Computed values

Within DFT-r2SCAN, Cu3Au-type Nb3Si is found to have a volume of 17.0 Å³ per atom. When it is measured, the volume is 18.79 Å³/atom (diffraction). Within DFT-PBEsol, beta-CuSe (-0.8% biaxial strain in the (001) plane) is found to have a density of states within about 0.4 eV of the Fermi level of 0.338 states/eV per atom and an energy relative to the unstrained cell of 2.063 meV/atom. Within MACE-MPA-0 (machine-learned potential), monoclinic ScNbNi2 [Pm] is found to have a formation energy of -0.30 eV per atom. Within r2SCAN+SOC, monoclinic Zr2SnPtS8 [C2/c] (remark: doubtful: it includes the strain energy of another functional's geometry) is found to have a formation energy of -1.08 eV per atom. Within MACE-MPA-0 (machine-learned potential), monoclinic Ga2In2AsSb3 [Pm] is found to have a lowest optical phonon at the zone centre (negative if imaginary) of 35.31 cm⁻¹. Within RPBE, rhombohedral ordered Ge1.5Si1.5N4 [R3] (remark: doubtful: it includes the strain energy of another functional's geometry) is found to have a formation energy of -0.21 eV per atom. tetragonal Ba2PbZr3O9 [P4/mmm] (at 5 GPa) was studied in HSE06@PBE, where its calculated band gap equals 4.86 eV. cubic CuW3 [Fm-3m] was studied in PW91 (remark: doubtful), where its mean Fermi velocity equals 2.474 10⁵ m/s. rhombohedral SnCdS2 [R-3m] was studied in DFT-PBE, where its calculated smallest direct gap equals 0.700 eV. Within DFT-PBE, alpha-Si3N4 (+1% biaxial strain in the (0001) plane, other dimensions held) (remark: doubtful) is found to have a hole mass (harmonic mean over directions) of 1.396 m_e. Within PET-OMat-S (machine-learned potential), rhombohedral C3Si2 [R3m] is found to have a volume of 9.9 Å³ per atom. cubic Rb2LuAgI6 [Fm-3m] was studied in DFT-PBEsol, where its lowest optical phonon at the zone centre (negative if imaginary) equals -28.99 cm⁻¹.